First-principles data

| compound | symmetry | system | expt. | functional | remark | result |
|---|---|---|---|---|---|---|
| AlCdIrTi | F$\bar{4}$3m | - | - | DFT (PBEsol) | - | mean atomic volume 15.5 A^3/atom |
| CoLa$_{2}$NiO$_{6}$ | R$\bar{3}$ | - | - | DFT (PBEsol) | doubtful | mean atomic volume 11.0 A^3/atom |
| AgCuSb | P4/nmm | - | - | optB88-vdW | - | N(E) within ~0.4 eV of E$_{F}$ 0.328 states/eV per atom |
| Mg3HgSe2Te2 | P3m1 | on the lattice of Cd3HgSe2Te2 | - | r2SCAN meta-GGA | - | computed direct band gap 0.986 eV |
| Cs$_{3}$La$_{3}$S$_{3}$SeTe$_{2}$ | Cm | - | - | HISS | - | computed energy gap 2.81 eV |
| Mg2CdZnO4 | P-42m | - | - | r2SCAN+D3(BJ)-ATM | - | computed direct band gap 1.954 eV |
| CsLiMgO$_{2}$ | C2/m | - | - | r2SCAN meta-GGA | without LO-TO splitting | ω$_{max}$(Γ) 581 cm-1 |
| PbO | Pnma | - | PbO (P4/nmm): volume = 19.68 Å³/atom (77 K, diffraction) | DFT-LDA | - | mean atomic volume 17.8 A^3/atom |